tetragonal Cu1 La1 O1 S1 (No. 129) by PBE -> a-axis length 3.995 Å, c-axis length 8.556 Å, density 6.091 g/cc, average nearest-neighbor distance 2.394 Å; vs measured: a = 3.996, c = 8.517 Å (powder, X-ray diffraction), density 6.14 g/cm³ (measured density)
tetragonal B4 Fe1 Mn1 Mo4 (No. 83), +2% biaxial strain in the (001) plane by SevenNet-0 (machine-learned potential) -> V/N 10.7 Å^3/atom
orthorhombic H1 O1 Rb1 (No. 63), +2% biaxial strain in the (001) plane by PBE -> V/N 19.1 Å^3/atom
tetragonal O2 Sr1 Zn1 (No. 123) by MACE-MPA-0 (machine-learned potential) -> G_Hill 58.07 GPa, Young's modulus (Voigt–Reuss–Hill average) 147.6 GPa, C11 180.5 GPa, C12 72.65 GPa, C13 63.30 GPa, C33 206.0 GPa